Computed values

Crystal & Symmetry & Case & Method & Remark & Result & observed \\
\hline
Ru11HClO47 & P1 & - & rev-vdW-DF2 & - & ΔH$_{f}$ -0.70 eV per atom & - \\
(322)-oriented InCuSi$_{4}$P$_{4}$ surface & No. 1 & - & DFT (r2SCAN) & may be polar & surface energy per unit area 1.06 J/m2 & - \\
Hf$_{2}$ScGeSi$_{2}$ & No. 63 & - & DFT (r2SCAN) & - & K$_{0}$ 136 GPa & - \\
La$_{2}$O$_{3}$ & No. 62 & - & DFT (r2SCAN) & - & cell volume per atom 15.9 A^3/atom & La2O3 (Ia-3): volume 18.62 Å³/atom (diffraction) \\
TlInTeO6 & Cmmm & - & r²SCAN+rVV10 & - & magnetic moment per atom 0.00 μ_B/atom & - \\
La$_{2}$GeSe & No. 141 & - & DFT (r2SCAN) & - & cell volume per atom 29.9 A^3/atom & - \\
SnIrTa & No. 131 & - & DFT (r2SCAN) & - & ΔH$_{f}$ -0.58 eV per atom & - \\
Ga$_{3}$InS$_{5}$ & No. 5 & - & r²SCAN+rVV10 & - & magnetic moment per atom 0.00 μ_B/atom & - \\
NdKTe$_{2}$ & No. 166 & - & DFT (r2SCAN) & - & ΔH$_{f}$ -1.69 eV per atom & - \\
Fe13O20 & P21/c & - & r²SCAN+U & - & density 5.20 g cm⁻³; decomposition energy ΔE$_{d}$ (compound minus competing phases) 29 meV per atom & - \\
Hf3Sb2N2 & R-3m & - & DFT (r2SCAN) & - & K$_{0}$ 56 GPa & - \\
BeCu$_{2}$SiTe$_{4}$ & No. 121 & - & hybrid DFT (HSE06) & - & ΔH$_{f}$ -0.26 eV per atom & - \\
(331)-oriented PdFeTi$_{2}$ surface & No. 225 & - & DFT (r2SCAN) & - & surface energy per unit area 1.96 J/m2 & - \\
ordered BeSe$_{0.25}$S$_{0.75}$ & No. 31 & - & DFT (r2SCAN) & - & ΔH$_{f}$ -1.14 eV per atom & - \\
CuBaGeO & No. 129 & - & r²SCAN+rVV10 & the magnetic order is undecided & magnetic moment per atom 0.07 μ_B/atom & - \\
SrN & C2/m & - & r²SCAN+rVV10 & - & equilibrium crystal shape (ECS) elongation 1.02; Wulff shape flatness 1.12; percentage of total facet area from the dominant form in the equilibrium morphology 56 %; Wulff-averaged surface energy 0.66 J/m2; formation energy E$_{f}$ of 5 nm NPs -0.617 eV per atom; sphericity of the Wulff shape 0.86 & - \\
TiGdNaO$_{4}$ & No. 113 & - & DFT (r2SCAN) & - & ΔH$_{f}$ -3.23 eV per atom & - \\
GdSb$_{17}$As$_{6}$S$_{36}$ & No. 1 & - & r²SCAN+rVV10 & the magnetic order is undecided & magnetic moment per atom 0.12 μ_B/atom & - \\
HgPd$_{5}$RuNiSc$_{8}$ & No. 129 & - & DFT (r2SCAN) & - & G 41 GPa; elastic modulus (E) 109 GPa & - \\
(22$\bar{4}$3)-oriented Sn$_{2}$Sc surface & No. 180 & - & DFT (r2SCAN) & - & vacuum work function 3.84 eV & - \\
(010)-oriented Pb$_{2}$K$_{2}$Te$_{3}$ surface & No. 15 & - & r²SCAN+rVV10 & about 1.2 eV less on a face of like energy & CBM depth below vacuum (semi-local functional) 3.30 eV; VBM depth below vacuum (semi-local functional) 4.25 eV & - \\
C$_{31}$P$_{2}$S$_{15}$F$_{96}$ & No. 6 & - & r²SCAN+rVV10 & - & magnetic moment per atom 0.00 μ_B/atom & - \\
NiPtP6 & C2/m & (110) surface & DFT (r2SCAN) & - & surface energy per unit area 0.87 J/m2 & - \\
Zn$_{12}$Ni$_{34}$N$_{11}$ & No. 123 & - & DFT (r2SCAN) & - & magnetic moment per atom 0.00 μ_B/atom & - \\
AuMnB & No. 63 & - & DFT (r2SCAN) & - & magnetic moment per atom 0.00 μ_B/atom & - \\
Al$_{2}$Co & No. 227 & - & DFT (r2SCAN) & - & cell volume per atom 13.0 A^3/atom & - \\
Al$_{5}$Ir$_{3}$Os & No. 65 & - & DFT (r2SCAN) & - & ΔH$_{f}$ -0.88 eV per atom & - \\
Si$_{2}$C$_{2}$H & No. 156 & - & hybrid DFT (HSE06) & - & computed E$_{g}$^dir 4.01 eV & - \\
V$_{4}$Cu$_{2}$O$_{11}$ & No. 12 & element: Cu, temperature: 600, vacancies: 4 & PET-MAD corrected by r²SCAN+U, by classical dynamics & perhaps an upper limit & base-10 logarithm of the copper tracer diffusivity D* (or its upper bound) at 600 K and 4% vacancies on the Cu sublattice, by MD using a DFT-corrected machine-learning potential -6.47 cm²/s & - \\
(001)-oriented Be$_{2}$Ni$_{4}$Ta$_{3}$Si$_{2}$ surface & No. 71 & spin-restricted & DFT (r2SCAN) & - & surface energy per unit area 2.41 J/m2 & - \\
Tl3SbTe3 & P213 & - & hybrid DFT (HSE06) & - & computed E$_{gap}$ 0.92 eV & - \\
Ga5V4O16(AsO4)·H2O & P1 & - & DFT (r2SCAN) & - & density 2.88 g cm⁻³; decomposition energy ΔE$_{d}$ (compound minus competing phases) 44 meV per atom; cohesive energy per atom 5.08 eV per atom & - \\